Simulation summary

Crystal  Symmetry  Case  Method  Remark  Result  measured
MgPbSeTe  R3m, rhombohedral  -  PET-MAD-S 1.6 (machine-learned potential)  without LO-TO splitting  maximum zone-center phonon frequency (no LO-TO splitting) 204 1/cm  -
ZrTiSe4  P-4m2  -  MACE-MPA-0 (machine-learned potential)  -  V/N 22.7 Å3/atom  ZrTiSe4 (P2/m): volume 23.13 Å³/atom (diffraction)
Ni$_3$PtGe$_4$  Pm, monoclinic  +0.75% biaxial strain in the (100) plane  GGA-PBEsol  -  longest Ni bond length in the first coordination shell 2.876 angstrom; lattice strain Δd/d$_0$ of the (100) planes -0.749 %  -
ZrTiNbN3  I4mm  +1% biaxial strain in the (001) plane  LDA  -  mean density of states in a window of roughly ±0.2 eV centred on E$_F$ 0.446 states/eV per atom  -